First-principles data

crystal, space group, lab value, theory, result
alpha-SnSe, Pnma, -, DFT-r2SCAN, elastic constant C66 15.7 GPa
Heusler Co₂TiSn, "Fm-3m, no. 225", volume 14.02 Å³/atom (diffraction), r²SCAN+D4, volume 13.8 Å³ per atom